KNd2CuS4 (Cmcm): calculated and measured properties

Volume
- calculated, r2SCAN+rVV10: 24.28 Å³/atom
- calculated, r2SCANh: 24.7 Å³/atom
- calculated, r²SCAN: 24.69 Å³/atom
- calculated, HSE: 24.84 Å³/atom
- lab: 24.27 Å³/atom (diffraction)